Calculated properties

1. WMoSe2Te2 in No. 11, +1.6% biaxial strain in the (001) plane: r2SCAN+rVV10 electronic DOS in a window of about ±0.4 eV centered on the Fermi energy 0.279 states/eV per atom
2. In4P2AsSb in No. 115: PBE+D3(BJ) atomic volume 28.8 Å³ per atom
3. PbHgS2 in No. 160: PBE+D3(BJ) atomic volume 23.3 Å³ per atom
4. AlB5Sb6 in No. 38: PBE+D3(BJ) ΔH_f 0.92 eV per atom
5. Zn6SeSTe4 in No. 143: r2SCAN meta-GGA atomic volume 25.9 Å³ per atom
6. Mo3WS8 in No. 44, +1.5% biaxial strain in the (010) plane: PET-OMAD-S+D3(BJ) (machine-learned potential) atomic volume 16.7 Å³ per atom
7. KLaZr2O6 in Pmm2, on the lattice of KLaTi2O6: DFT (PBE) calculated band gap 3.39 eV
8. wurtzite InAs in P63mc: PBE0 calculated minimum direct band gap 1.104 eV; vs observed: InAs (wurtzite, P63mc): band gap 0.48 eV (nanostructure, 10 K, polarized photocurrent spectroscopy)